[r2SCAN] K5InMo4O16 (C2/c), neutral O vacancy, O-rich: E_form = 4.64 eV
[the study of a defect (r2SCAN+rVV10, along one configuration coordinate)] HfZrN2IBr (P21/m), C on N's site: room-temperature linewidth of the acceptor emission band = 0.37 eV, Huang–Rhys parameter S of the defect center = 5.9
[r2SCAN] tetragonal strontium orthostannate (P4₂/ncm, no. 138): atomic volume = 14.9 Å^3/atom
[r2SCAN] monoclinic Ca₅Mg₄N₆ (C2/m, no. 12): density ρ = 2.97 g/cc, energy above the lowest-energy combination of other phases = 36 meV/atom, cohesion energy = 4.00 eV atom⁻¹
[r2SCAN] monoclinic Ca₇H₁₂F₂ (C2/m, no. 12): magnetic moment per atom = 0.00 Bohr magnetons per atom
[r2SCAN+U] orthorhombic Ba₁₆LaCu₇NbTe₇O₄₈ (Cmmm, no. 65): bulk modulus K = 121 GPa
[r2SCAN+rVV10] trigonal NaBi₄S₇ (P3̄m1, no. 164) (remark: the magnetic order is undecided): magnetic moment per atom = 0.06 Bohr magnetons per atom
[r2SCAN] tetragonal Be₃Hf₂O₇ (P4̄2₁m, no. 113): density ρ = 7.58 g/cc, energy above the lowest-energy combination of other phases = 128 meV/atom, cohesion energy = 6.93 eV atom⁻¹
[HSE06] Ta2O5 (I-4m2): calculated minimum direct energy gap = 2.06 eV, calculated E_gap with SO coupling = 0.91 eV; vs experiment: Ta2O5 (Amm2): band gap = 4.0 eV (powder, diffuse reflectance); Ta2O5 (phase not stated): band gap = 4.0 eV (n-type)
[HSEsol] trigonal InGaTeO₆ (P3̄1c, no. 163): calculated minimum direct energy gap = 3.82 eV, calculated E_gap with SO coupling = 3.64 eV, density ρ = 6.77 g/cc, energy above the lowest-energy combination of other phases = 16 meV/atom
[QSGW] orthorhombic tin monosulfide (Pnma, no. 62): minimum direct band gap (QSGW) = 1.51 eV; vs experiment: smallest direct gap = 1.39 eV (alpha-SnS, orthorhombic Pnma, single crystal, 27 K, spectroscopic ellipsometry)
[HSE06] orthorhombic NaGaTi₂O₆ (Cmcm, no. 63): calculated minimum direct energy gap = 4.97 eV
[HSE06] tetragonal ZnBeSc(PO₄)F₄ (I4̄m2, no. 119): calculated minimum direct energy gap = 6.52 eV
[r2SCAN] tetragonal silicon disulfide(110) slab (I4̄2d, no. 122): surface formation energy = 0.67 J/m^2
[r2SCAN] orthorhombic AcCu₂P₂ (Pnma, no. 62), treated as non-magnetic: atomic volume = 18.5 Å^3/atom
[r2SCAN] gallium arsenide: heat of formation = -0.45 eV atom⁻¹; vs experiment: formation enthalpy = -71 kJ/mol (298 K, thermochemical tables)